Computed values

CdHg2Te2S in Cmc21 by SCAN => volume per atom 31.1 Å³/atom
Zr6O in P-31m by PBEsol => volume per atom 19.7 Å³/atom
Mg2Ni3P in R-3m by r²SCAN+rVV10 => volume per atom 12.5 Å³/atom
Sn3NiZr5 in P63/mcm by r2SCAN => volume per atom 21.0 Å³/atom
WHfN2 in Pnma by r2SCAN => volume per atom 10.9 Å³/atom
Hf3YN4 in P63/mmc by r2SCAN => volume per atom 12.2 Å³/atom
Ru5Zr3Si2 in P4/mbm by r2SCAN => volume per atom 15.8 Å³/atom
AlCd2SbSe2 in P3m1 by r²SCAN+rVV10 => volume per atom 28.6 Å³/atom
WTi15Bi16O56 in P-1 by r2SCAN => volume per atom 12.9 Å³/atom
Zn2Cd2Te3Se in C2 by r²SCAN+rVV10 => volume per atom 29.6 Å³/atom
Ba4Sb2O in I4mm by r²SCAN+rVV10 => volume per atom 36.0 Å³/atom; vs lab value: Ba4Sb2O (I4/mmm): volume = 33.55 Å³/atom (diffraction)
Ba8Sr7ZrO32 in P1 by r2SCAN => volume per atom 15.8 Å³/atom
AgInTe2 in I-42d by r²SCAN+rVV10 => volume per atom 33.5 Å³/atom; vs lab value: volume = 33.02 Å³/atom (diffraction)
Pd4Mo in R-3m by r²SCAN+rVV10 => volume per atom 14.8 Å³/atom
cubic Laves phase Be2Ta by r2SCAN => volume per atom 11.5 Å³/atom
Pt3Ta in Pmmn by r²SCAN+rVV10 => volume per atom 15.4 Å³/atom; vs lab value: volume = 15.39 Å³/atom (diffraction)
Cd24Zn7VO32 in Cm by r2SCAN => volume per atom 15.1 Å³/atom
GaSbO4 in Cmmm by r2SCAN => volume per atom 10.8 Å³/atom
HfCo2Al5 in I4/mmm by r2SCAN => volume per atom 14.1 Å³/atom
Rb2CN2 in C2/m by r²SCAN+rVV10 => volume per atom 20.1 Å³/atom
Ta3C in Cmmm by r2SCAN => volume per atom 15.2 Å³/atom
AlAgSc2 in P4/mmm by r2SCAN => volume per atom 19.7 Å³/atom
NiCoV6 in Pm-3 by r2SCAN => volume per atom 12.4 Å³/atom
Co6Nb5Ta2 in R-3m by r2SCAN => volume per atom 14.3 Å³/atom